First-principles data

## Zr2AuAl3 [R-3m], neutral Al-on-Au antisite, 48-atom cell
sX-LDA results
electronic DOS in a window of about ±0.4 eV centered on the Fermi energy: 0.616 states/eV per atom

## CsCuZnSe2 [Cmme], neutral Se-on-Cu antisite, 30-atom cell
r²SCAN results
mean outward NN displacement Δr around the defect: 0.357 Å
maximum atomic displacement in the host lattice: 0.647 Å

## CoPdNi<sub>2</sub> [P-6m2, no. 187], Zn<sub>Pd</sub>, 1 in 9
r2SCAN+rVV10 results
remark: doubtful
total magnetic moment per cell: 33.84 μB

## TiTaC [P3m1, no. 156], (11-20) facet, 7.6 Å film
r²SCAN results
E<sub>surf</sub>: 3.15 J m-2

## CaFeC [P4/nmm, no. 129], (100) facet, 12.0 Å film
r²SCAN results
E<sub>vac</sub> − E<sub>F</sub>: 3.36 eV

## Pd<sub>2</sub>Zn<sub>3</sub>Al<sub>2</sub> [C2/m, no. 12], (001) facet, 12.6 Å film
r²SCAN results
electronic DOS in a window of about ±0.2 eV centered on the Fermi energy: 0.347 states/eV per atom

## Ti<sub>4</sub>Mo<sub>2</sub>Ge<sub>5</sub> [C2/c, no. 15], Al<sub>Ge</sub> (next to 2 Ge, 4 Mo and 5 Ti), 1 in 20
r²SCAN results
electronic DOS in a window of about ±0.4 eV centered on the Fermi energy: 0.565 states/eV per atom

## HfCoSi2 [Cmcm], (001) surface, 13.6 Å film
GAM results
electronic DOS in a window of about ±0.2 eV centered on the Fermi energy: 0.505 states/eV per atom

## BSe [P-3m1], sheet, 1 layer
LDA+SOC results
theoretical direct band gap: 3.208 eV

## ordered In<sub>0.5</sub>Ga<sub>0.5</sub>Al<sub>2</sub>NP<sub>2</sub> [Cm, no. 8]
r²SCAN results
formation enthalpy: -0.68 eV/atom

## NpCl<sub>3</sub> [P6<sub>3</sub>/m, no. 176], (0001) facet, 6.3 Å film
r²SCAN results
CBM depth below vacuum: 3.31 eV

## Cd<sub>5</sub>ZnO<sub>6</sub> [C2/m, no. 12], (010) facet, 14.7 Å film
PBEsol results
theoretical band-gap energy: 0.00 eV
experiment: Cd5ZnO6 (alloy, Fm-3m): optical gap = 2.88 eV (film, optical absorption)